Calculated properties

Formula  Symmetry  System  Theory  Remark  Result  experiment
orthorhombic CuMgSe₂  Cmc2₁, No. 36  -  DFT (r2SCAN)  -  density of states within about 0.2 eV of the Fermi level 0.457 states/eV per atom  -
cubic TiCo₄Pt  F4̄3m, No. 216  -  DFT (r2SCAN)  doubtful  density of states within about 0.2 eV of the Fermi level 1.102 states/eV per atom; spin polarisation near the Fermi level -56.32 %; shear modulus (Hill average) 79.67 GPa; Young's modulus (Hill average) 212.0 GPa; elastic constant C11 307.1 GPa; elastic constant C12 158.8 GPa  -
orthorhombic IrRu₅  Cmmm, No. 65  (001) plane strained biaxially by -1%  TM  -  density of states within about 0.2 eV of the Fermi level 0.987 states/eV per atom  -
tetragonal Na₅CuN₂  I4/mmm, No. 139  at 2 GPa  DFT (r2SCAN)  -  density of states within about 0.2 eV of the Fermi level 0.347 states/eV per atom  -
NbZr2Se3Te2S  Cm  -  rev-vdW-DF2  -  density of states within about 0.2 eV of the Fermi level 0.465 states/eV per atom  -
monoclinic K₂NbCl₂Br₄  C2/m, No. 12  -  MS-B86bl  -  density of states within about 0.2 eV of the Fermi level 1.056 states/eV per atom  -
cubic W₃Pb  Pm3̄n, No. 223  (111) plane strained biaxially by +1.5%  DFT (PBEsol)  -  density of states within about 0.2 eV of the Fermi level 0.580 states/eV per atom; energy relative to the unstrained cell 6.329 meV/atom; mean in-plane stress, positive in tension 3.908 GPa  -
hexagonal MnRhAs  P6̄2m, No. 189  moments aligned ↑↑↓  PBEsol+SOC  -  density of states within about 0.2 eV of the Fermi level 0.906 states/eV per atom; largest spin moment on one atom 3.341 μB; largest orbital moment on one atom, in size 0.021 μB; energy relative to the parallel start 179.5 meV per Mn atom  MnRhAs (hexagonal Fe2P-type, P-62m): ordered moment = 3.55 μB (for Mn, 6 K, neutron diffraction)
trigonal Ti₂Nb₂CN  P3m1, No. 156  -  OFR2  -  density of states within about 0.2 eV of the Fermi level 0.689 states/eV per atom  -
monoclinic Ta₂NiAs  P2₁/m, No. 11  (100) plane strained biaxially by -1%  DFT (PBEsol)  -  density of states within about 0.2 eV of the Fermi level 0.502 states/eV per atom; energy relative to the unstrained cell 3.013 meV/atom; mean in-plane stress, positive in tension -3.201 GPa  -
rhombohedral Ir₂CuAl₄  R3̄m, No. 166  -  DFT (PBEsol)  -  density of states within about 0.2 eV of the Fermi level 0.261 states/eV per atom  -
monoclinic molybdenum sesquisulfide  P2₁/m, No. 11  +1% uniaxial strain parallel to [010]  mBEEF  -  density of states within about 0.2 eV of the Fermi level 0.404 states/eV per atom  -
orthorhombic vanadium monosulfide  Pnma, No. 62  -  optPBE-vdW  -  density of states within about 0.2 eV of the Fermi level 0.946 states/eV per atom  -
tetragonal NbMoCo  I4mm, No. 107  -  vdW-DF-cx  -  density of states within about 0.2 eV of the Fermi level 1.023 states/eV per atom; mean Fermi velocity 3.671 10⁵ m/s  -
hexagonal hafnium nitride  P6₃/mmc, No. 194  -  r2SCAN+rVV10  -  density of states within about 0.2 eV of the Fermi level 0.250 states/eV per atom  -
tetragonal W₃S₂  I4/mmm, No. 139  -  r2SCAN+rVV10  -  density of states within about 0.2 eV of the Fermi level 0.770 states/eV per atom  -